First-principles data

| compound | space group | case | lab value | functional | remark | result |
|---|---|---|---|---|---|---|
| C₄H₁₀N₂O₄ | P2₁2₁2₁, no. 19 | -1.5% biaxial strain in the (001) plane | - | r²SCAN+D3(BJ)-ATM | - | electron effective mass m* 3.25 m₀ |
| ordered Y₂S₀.₅Se₂.₅ | C2/m, no. 12 | - | - | DFT (r2SCAN) | - | mean distance between the yttrium site and the 6 closest atoms 2.853 Å |
| w-InN | - | +0.75% biaxial strain in the (0001) plane | unstrained InN (P63mc): volume 15.39 Å³/atom (diffraction) | SCAN | - | volume per atom 15.7 Å^3/atom |
| Ta₄V₅ | P-3m1, no. 164 | on the lattice of Ta4Nb5 | - | DFT (r2SCAN) | doubtful | Voigt–Reuss–Hill shear modulus 40.47 GPa; Young's modulus (Voigt–Reuss–Hill average) 103.8 GPa; C11 134.8 GPa; C12 53.63 GPa; C13 48.60 GPa; C33 142.6 GPa |
| CsClF | I4/mmm, no. 139 | - | - | HSEsol | - | calculated band gap E_g 4.82 eV |
| HfSeTe | C2, no. 5 | - | - | r²SCAN+D3(BJ) | - | density 7.344 g/cm^3; average nearest-neighbor distance ⟨d_NN⟩ 2.657 Å; lattice constant a 12.95 Å; b 7.332 Å; c-axis length 3.839 Å; conventional-cell β 107.2 degrees |
| PbTa₂O₂F₈ | P-1, no. 2 | - | - | DFT (LDA) | - | calculated band gap E_g 4.55 eV |
| In5SiS4 | I4/m | on the lattice of Sc5SiS4 | - | HISS | - | calculated band gap E_g 0.00 eV |
| TiNi2Ga | P4/mmm | -1.6% biaxial strain in the (001) plane | - | hybrid DFT (HSE06) | - | calculated band gap E_g 0.00 eV |
| Sb₂STe₂ | P2/m, no. 10 | +2% uniaxial strain along [010] | - | PET-MAD-S 1.6+D3(BJ) (machine-learned potential) | - | volume per atom 30.2 Å^3/atom |
| ReCo₂Si | Fm-3m, no. 225 | on the lattice of MnCo2Si | - | PBEsol+SOC | - | magnetic moment per atom 0.24 μB/atom |
| Sr₂RuFeO₆ | C2/m, no. 12 | +0.5% uniaxial strain along [100] | - | DFT-PBEsol | doubtful | E(ε) − E(0) 0.235 meV atom⁻¹; uniaxial stress σ (positive in tension) 0.964 GPa |
| Sr2CrTaO6 | Fm-3m | spins ferromagnetic | - | r²SCAN0 | - | magnetic moment per atom 0.30 μB/atom |
| K₂PbCd₂Te₄ | C2/m, no. 12 | - | - | hybrid DFT (HSE06) | - | volume per atom 36.2 Å^3/atom |
| La2Ru2SnSi | P4mm | - | - | hybrid DFT (HSE06) | - | DOS near E_F (about ±0.2 eV) 0.721 states/eV per atom |
| InGa₂AlSb₄ | C2, no. 5 | - | - | DFT-PBEsol | - | E_onset (α = 10 μm⁻¹) 1.421 eV; reflectivity at 589 nm 45.83 %; index of refraction at 589 nm 4.127; extinction coefficient k at 589 nm 2.046; index of refraction at 193 nm 0.710; extinction coefficient k at 193 nm 2.122 |